Computed values

With PET-OMat-S (machine-learned potential), we obtain for the (110) surface of Ir8Cu [I4/mmm] (11.4 Å film) an E_surf of 2.79 J/m^2.

Calculations on the (001) surface of aragonite CaCO3 [Pnma] (15.9 Å film) with HSE yield an electron affinity χ of 0.68 eV.

With HISS, we obtain for palmierite-type strontium orthovanadate a computed widest band gap in the vicinity of the Fermi level of 6.248 eV and a computed occupied-unoccupied gap of 6.248 eV. As measured, Sr3V2O8 (R-3m) has an optical gap of 3.75 eV (powder, diffuse reflectance edge).

Calculations on a (100)-oriented tetragonal Cs4RhO4 surface [#87] (17.2 Å slab) with r²SCAN (remark: not the ground state) yield an E_surf of 0.37 J/m^2.

With r2SCAN+SOC, we obtain for substitutional gallium on the germanium site (5-fold site) in tetragonal Ni2ZrGe2 [#129] (1-in-16 replacement) a DOS within ~0.4 eV of E_F of 0.511 states/eV per atom.

With GGA-PBEsol, we obtain for orthorhombic Cs2TlSb [#44] a G_VRH of 7.18 GPa, a Young's modulus (Voigt–Reuss–Hill average) of 18.26 GPa, a ν_VRH of 0.272, a polycrystalline longitudinal sound velocity of 2.007 km s⁻¹, an isotropic aggregate V_S of 1.123 km s⁻¹ and a Debye temperature from elastic constants of 106.1 K.

Calculations on substitutional gold on the copper site (site 2 of 2) in triclinic BaSrCu [#1] (1-in-12 replacement) with HSE (remark: doubtful) yield a computed occupied-unoccupied gap of 0.077 eV.

Calculations on a neutral vacancy on the cesium sublattice in orthorhombic CsHg2InTe4 [#23] (32-atom cell, μ_i = μ_i(pure element)) with HSE (remark: doubtful: it includes the strain energy of another functional's geometry) yield an E_form of 4.10 eV.

Calculations on tetragonal CeIrIn5 [#123] with HSE yield a DOS within ~0.4 eV of E_F of 0.300 states/eV per atom, a DOS spin polarization near E_F of -3.28 % and a maximum spin magnetic moment on a single atom of 0.981 Bohr magnetons.

With HSE, we obtain for substitutional aluminum on the gallium site in cubic V6PtGa [#200] (1-in-4 replacement) a substitution energy E_sub of 0.09 eV.

Calculations on a (100)-oriented monoclinic SrTeF6 surface [#12] (8.9 Å slab) with HISS+SOC yield a computed electronic band gap of 6.94 eV.

With DFT-LDA, we obtain for LuSbI6 [C2] (remark: doubtful: it includes the strain energy of another functional's geometry) a ΔE_f of -1.18 eV per atom.

With MEAM (force field), we obtain for the (010) surface of FeCo5 [Cmmm] (15.8 Å film) an E_surf of 2.35 J/m^2.

Calculations on the neutral hydrogen interstitial in rhombohedral Ta2RuCoSi2 [#166] (24-site supercell) with r2SCAN+SOC yield a DOS within ~0.4 eV of E_F of 0.568 states/eV per atom.

Calculations on a neutral N vacancy (site 2 of 5) in GaAl4N5 [Cm] (50-atom cell) with r²SCAN yield a computed widest band gap in the vicinity of the Fermi level of 2.593 eV and a computed occupied-unoccupied gap of 0.701 eV.

Calculations on a (100)-oriented orthorhombic Rb2VCl3F surface [#71] (10.5 Å slab) with r²SCAN (remark: not the ground state) yield a computed electronic band gap of 1.28 eV.